First-principles data

At the DFT-r2SCAN level, antifluorite rubidium sulphide (biaxial ε_∥ = -2%, (001) plane) shows a cell volume per atom of 38 Å^3/atom. Measurements on unstrained Rb2S (Fm-3m) find a volume of 37.31 Å³/atom (diffraction).
According to DFT-PBE, Pb3Hg3Zn2Se8 (Cmm2) has a cell volume per atom of 32 Å^3/atom.
At the DFT-PBE level, O6Sr2TiZr (Amm2) (at 2 GPa) shows a computed VBM–CBM gap of 2.8 eV.
At the LAK level, Nb2W3 (Fmmm) shows a density of states within about 0.2 eV of the Fermi energy of 0.514 states/eV per atom.
At the DFT-PBE level, a 2D sheet of IInPTa shows a density of states within about 0.2 eV of the Fermi energy of 0.602 states/eV per atom.
According to DFT-PBEsol, Cu2MnSnS4 (Fmm2) has an E_form of -0.4 eV/atom.
According to DFT-PBE, GeO8Si3 (Immm) (biaxial ε_∥ = +0.75%, (001) plane) has a cell volume per atom of 9 Å^3/atom.
According to DFT-PBE, O4RuTi (P21/c) (biaxial ε_∥ = +1%, (010) plane) has a density of states within about 0.4 eV of the Fermi energy of 0.654 states/eV per atom, a spin polarization around the Fermi energy of -18.14 %, a maximum local spin moment of 0.335 μB, a strain energy of 2.357 meV per atom and a mean in-plane normal stress in the tension-positive convention of 3.795 GPa.
At the MACE-MPA-0 (machine-learned potential) level, As2In4PSb (Pmm2) (remark: without LO-TO splitting) shows a highest phonon wavenumber at q = 0 (without LO–TO splitting) of 283 cm^-1.
At the PBE+U level, B7Eu3V (Cmcm) shows an E_form of -0.1 eV/atom.
According to rev-vdW-DF2, gallium(III) nitride (P63/mmc) has a CBM effective mass of 0.19 m_e. In the lab, GaN (wurtzite, P63mc) shows an electron mass of 0.2 m_e.
According to MACE-MPA-0 (machine-learned potential), AlGaO6Sc2 (R3) has an E_form of -3.1 eV/atom.